Rb4B9Se9 (P-1): calculated and measured properties

### Volume
| source | value | notes |
|---|---|---|
| DFT-r2SCAN | 25.38 Å³/atom | calculated |
| experiment | 24.84 Å³/atom | diffraction |